Simulation summary

orthorhombic tungsten diphosphide (WP₂) [Cmc2₁], biaxial ε∥ = +2%, (100) plane
functional: HSEsol+SOC
cell volume per atom: 14.7 Å³/atom
expt.: unstrained WP2 (Cmc21): volume 14.64 Å³/atom (diffraction)